Task: estimate the PBE result for monoclinic AlB<sub>6</sub>Sb<sub>7</sub> in Cm (-1.2% uniaxial strain along [100]).
Answer: volume 19.8 Å^3/atom

Task: estimate the PBEsol result for half-Heusler AuHoSn (+2% biaxial strain in the (001) plane).
Answer: magnetic moment 1.23 μ_B/atom

Task: estimate the r²SCAN result for tetragonal As<sub>3</sub>GaIn<sub>2</sub> in I-4m2 (remark: doubtful: the result may have an error that comes from the set-up or the analysis).
Answer: elastic stiffness coefficient c<sub>44</sub> -30.08 GPa

Q: What does PET-OMat-S (machine-learned potential) give for rhombohedral Ga<sub>3</sub>InP<sub>4</sub> in R3m (+2.4% uniaxial strain along [1-100])?
A: The total energy per atom referenced to zero strain is 4.263 meV per atom and the uniaxial tensile stress (negative in compression) is 2.553 GPa.

Experiment gives unstrained LiNbO3 (R3c) a volume of 10.62 Å³/atom (300 K, diffraction).
Q: What does PET-MAD-S 1.6 (machine-learned potential) give for LiNbO3 in P21/c (-1.5% uniaxial strain along [010])?
A: The volume is 11.9 Å^3/atom.

Task: estimate the LDA (VWN) result for a sheet of GeZrBi2Br2 (on the lattice of HfZrBi2Br2) (remark: doubtful).
Answer: mean density of states in a window of roughly ±0.2 eV centred on E<sub>F</sub> 0.576 states/eV per atom

Q: What does PBEsol+D3(BJ) give for a nanosheet of aluminum monoselenide (+1.5% uniaxial strain along a shortest lattice vector, other dimensions held)?
A: The ionization potential is 5.10 eV.

Q: What does r²SCAN+rVV10 give for a nanosheet of As<sub>4</sub>S<sub>3</sub>Se<sub>3</sub> (remark: doubtful: it includes the strain energy of another functional's geometry)?
A: The formation enthalpy is -0.07 eV/atom.